Computed values

Calculations on orthorhombic V₂Se₅ (Pmmn) with DFT-PBE yield a DOS within ~0.4 eV of E_F of 0.686 states/eV per atom, a spin polarisation of the electronic states near the Fermi level of 8.85 % and a max. atomic spin moment m_s of 0.681 μB.
Calculations on Sr2SnGeF8 (P4mm) with vdW-DF-C09 yield a calculated direct band gap of 3.715 eV.
Calculations on SnGeSi4 (Imm2) with DFT-PBEsol (remark: doubtful: the gap is so narrow that the bands may be inverted) yield a directionally averaged hole effective mass (harmonic mean) of 0.153 m_0.
With SevenNet-0 (machine-learned potential), we obtain for monoclinic Mn₄GaAlB₄ (C2/m) a G_VRH of 63.31 GPa and a VRH Young's modulus of 172.5 GPa.
With DFT (LDA), we obtain for monoclinic TaNb₃Se₈ (P2/m) (+1.5% uniaxial strain along [100], other dimensions held) a DOS within ~0.4 eV of E_F of 0.626 states/eV per atom.
Calculations on ZrTiN2 (R-3m) (+3% biaxial strain in the (0001) plane, other dimensions held) with PET-OMAD-S (machine-learned potential) yield a ΔE vs. the undeformed cell of 31.66 meV per atom and an average in-plane stress (tensile positive) of 15.12 GPa.
With DFT (r2SCAN), we obtain for BeTeO4 (I-4) (+3.6% shear strain between [100] and [001]) a ⟨d_NN⟩ of 1.655 angstrom, a shortest center-to-vertex distance in the Te coordination polyhedron of 1.816 angstrom and a longest Te–X distance (X = first-shell neighbor) of 1.817 angstrom.
With DFT-PBEsol, we obtain for cubic CsMoF₃ (Pm-3m) a ΔH_f of -1.86 eV atom⁻¹.
With DFT-PBEsol, we obtain for cubic TiCo (Pm-3m) (+1.5% biaxial strain in the (001) plane) a DOS within ~0.2 eV of E_F of 1.161 states/eV per atom, a mean magnitude of the group velocity on the Fermi surface of 3.116 10⁵ m/s, a spin polarisation of the electronic states near the Fermi level of 10.14 %, a max. atomic spin moment m_s of 0.700 μB, a ΔE vs. the undeformed cell of 3.780 meV per atom and an average in-plane stress (tensile positive) of 3.290 GPa.
Calculations on a 2D sheet of TiS₂ with DFT-PBE yield a conduction band minimum below the vacuum level of 5.71 eV.
Calculations on wurtzite InAs (P63mc) (+0.5% biaxial strain in the (0001) plane) with SevenNet-0 (machine-learned potential) yield a V/N of 29.8 Å^3/atom. In the lab, unstrained InAs (F-43m) shows a volume of 27.79 Å³/atom (diffraction).
Calculations on Li2VNbO6 (R-3) with hybrid DFT (HSE06) yield a calculated band gap of 2.38 eV.
Calculations on orthorhombic Na₂O (Pnma) (+1% uniaxial strain along [100]) with DFT-PBE yield a longest Na–X distance (X = first-shell neighbor) of 2.517 angstrom and a mean strain normal to the load axis of -0.250 %.
Calculations on monoclinic HfZr₅C₃N₃ (Cm) with DFT (r2SCAN) yield a DOS within ~0.4 eV of E_F of 0.228 states/eV per atom.
Calculations on hexagonal KMgSb (P6₃mc) with DFT-PBEsol yield a V/N of 38.8 Å^3/atom. When KMgSb (P4/nmm) is measured, the volume is 31.65 Å³/atom (diffraction).
With MACE-MPA-0 (machine-learned potential), we obtain for monoclinic ZrSn₃S₆Se₂ (Cm) a V/N of 25.1 Å^3/atom.